Calculated properties

We ran GGA-PBEsol on B at the C position (BC) (next to 6 Nb) in rhombohedral Ta3Nb2C5 (No. 166) (20% B) and found that its lattice constant a is 3.161 Å, its lattice constant c is 38.73 Å, its mean distance from the doped site to its 6 nearest neighbours is 2.263 Å and its change in volume per atom is 1.700 %.
When the (110) surface of zinc-blende InP (F-43m) (10.5 Å film) is calculated with PBE+D3(BJ), the surface energy is 0.82 J/m2. Experimentally, it has a surface energy of 0.86 J/m² ((110) face, fracture surface energy).
When Lu at the Ca position (LuCa) in trigonal CaAgGaSb2 (No. 156) (1 in 6) is calculated with GGA-PBEsol, the density of states within about 0.4 eV of the Fermi level is 0.302 states/eV per atom.
When Sr2HfTiO6 (I4/m) is calculated with MACE-MPA-0 (machine-learned potential) (remark: without LO-TO splitting), the highest zone-center phonon frequency is 795 cm-1.
When tetragonal TiPtSi (No. 119) (under -0.8% of biaxial strain in the (001) plane (on the ordered crystal's own axes)) is calculated with GGA-PBE, the lattice constant a is 4.138 Å and the lattice constant c is 5.951 Å.
We ran GGA-PBE on the (010) face of orthorhombic PtPdGe2 (No. 31) (11.4 Å film) and found that its density of states within about 0.2 eV of the Fermi level is 0.353 states/eV per atom.
We ran GGA-PBE on TaNbC2 (R-3m) and found that its density of states within about 0.4 eV of the Fermi level is 0.346 states/eV per atom.
When a neutral Se vacancy (next to 6 Sn) in Sn3PbSe4 (Pm-3m) (32-atom cell, from the pure elements) is calculated with LDA (remark: doubtful: it includes the strain energy of another functional's geometry), the formation energy is 2.35 eV.
When Sr at the Ca position (SrCa) in tetragonal CaSnPb2 (No. 123) (12.5% Sr) is calculated with LDA (remark: doubtful), the density of states within about 0.4 eV of the Fermi level is 0.371 states/eV per atom.
We ran PET-OMat-S (machine-learned potential) on the (110) surface of TiWSi4 (F222) (4.1 Å film) and found that its surface energy is 1.84 J/m2.
We ran GGA-PBEsol on an atomically thin sheet of monoclinic HfNbS4 (No. 10) (4 layers) and found that its calculated band gap is 0.00 eV.
We ran GGA-PBEsol on Cd at the Ti position (CdTi) in α-titanium(III) chloride (12.5% Cd) (remark: doubtful: the average over energy may be far from the value at the Fermi level itself, and can even change the other way) and found that its density of states within about 0.4 eV of the Fermi level is 0.518 states/eV per atom and its spin polarisation near the Fermi level is 89.27 %.
We ran GGA-PBEsol on monoclinic Mg5S3Se2 (No. 8) and found that its lattice constant a is 13.53 Å, its lattice constant b is 4.077 Å, its lattice constant c is 9.982 Å, its density is 2.607 g/cm³, its mean distance to the nearest neighbour is 2.471 Å and its β of the conventional cell is 119.7 °.
When the neutral K vacancy (VK) in Laves phase KBi2 (24-atom cell, Bi-rich) is calculated with revPBE (remark: doubtful: the k-mesh, or the interpolation on it, may be too coarse), the formation energy is 0.62 eV.
When the (100) face of FeB-type titanium monosilicide (No. 62) (13.1 Å film) is calculated with GGA-PBE, the mean distance to the nearest neighbour is 2.468 Å, the distance between the film's outermost nuclei is 11.42 Å and the shortest distance between two atoms is 2.380 Å.
We ran PET-OMAD-S (machine-learned potential) on the (010) face of orthorhombic SnPb2S3 (No. 71) (8.8 Å film) and found that its surface energy is 0.30 J/m2.
We ran GGA-PBE on triclinic Ga3AlPAs3 (No. 1) and found that its lattice constant a is 4.018 Å, its lattice constant b is 6.959 Å and its lattice constant c is 6.959 Å.
When orthorhombic SnGeSi (No. 44) is calculated with GGA-PBEsol, the lattice constant a is 4.142 Å, the lattice constant b is 4.160 Å, the lattice constant c is 17.67 Å, the density is 4.786 g/cm³, the mean distance to the nearest neighbour is 2.516 Å and the shortest distance between two atoms other than H is 2.423 Å.
When B at the C position (BC) (next to 2 Nb and 4 Ta) in orthorhombic TaNbCN (No. 25) (1 in 8) is calculated with r²SCAN, the lattice constant a is 2.865 Å, the lattice constant b is 3.011 Å, the lattice constant c is 10.40 Å, the mean distance from the doped site to its 6 nearest neighbours is 2.267 Å and the change in volume per atom is 0.726 %.
We ran GGA-PBE on hexagonal HfZrN2 (No. 187) (remark: doubtful) and found that its mean Fermi velocity is 5.839 10⁵ m/s.
When the (100) face of orthorhombic PtNiSi2 (No. 31) (5.2 Å film) is calculated with GGA-PBEsol, the work function is 4.78 eV.
We ran GGA-PBE on an atomically thin sheet of gallium(II) selenide (GaSe) and found that its lattice constant a is 3.819 Å, its mean distance to the nearest neighbour is 2.489 Å, its height between the outermost atoms is 4.838 Å and its mean distance from Se to its 3 nearest neighbours is 2.501 Å.
When tetragonal ruthenium monoaluminide (RuAl) (No. 123) (under +3% of biaxial strain in the (001) plane) is calculated with GGA-PBE, the density of states within about 0.4 eV of the Fermi level is 0.784 states/eV per atom.
When rhombohedral GeSb2SeTe3 (No. 160) is calculated with LDA (remark: without LO-TO splitting), the highest zone-center phonon frequency is 188 cm-1.
We ran HSE03 on orthorhombic titanium orthosilicate (TiSiO4) (No. 65) and found that its calculated smallest direct gap is 2.316 eV.
When an atomically thin sheet of 4H-lead diiodide (No. 186) (1 layer) is calculated with PBE+D3(BJ), the calculated smallest direct gap is 2.910 eV. In experiments on PbI2 (P63mc), the optical gap is 2.58 eV (nanostructure, 3 layers, 3 nm, 4 K, exciton photoluminescence peak wavelength).
We ran revPBE on the (11-20) face of trigonal Sn2Si3C4Ge (No. 156) (5.2 Å film) (remark: doubtful: it includes the strain energy of another functional's geometry) and found that its surface energy is 1.06 J/m2.
When the (001) face of monoclinic GeTi2O6 (No. 5) (17.8 Å film) is calculated with GGA-PBE, the ionization energy is 7.00 eV.
We ran GGA-PBE on the (001) face of NaCl-type hafnium monocarbide (16.3 Å film) and found that its mean distance to the nearest neighbour is 2.286 Å, its distance between the film's outermost nuclei is 13.98 Å and its shortest distance between two atoms is 2.224 Å.
We ran MS2 on an atomically thin sheet of Tl2HF (remark: doubtful) and found that its ionization energy is 5.04 eV.
When trigonal lithium gallium sulfide (LiGaS2) (No. 164) is calculated with GGA-PBEsol, the elastic constant C13 is 22.96 GPa, the elastic constant C33 is 103.5 GPa, the elastic constant C44 is 23.55 GPa, the Poisson's ratio (Hill average) is 0.268, the longitudinal speed of sound in a polycrystal is 5.569 km/s and the transverse speed of sound in a polycrystal is 3.135 km/s.
We ran r²SCAN on CuAu-ordered GaAlAs2 and found that its shear modulus (Hill average) is 46.14 GPa, its Young's modulus (Hill average) is 114.7 GPa, its Poisson's ratio (Hill average) is 0.242, its longitudinal speed of sound in a polycrystal is 5.502 km/s, its transverse speed of sound in a polycrystal is 3.208 km/s and its elastic Debye temperature is 373.4 K.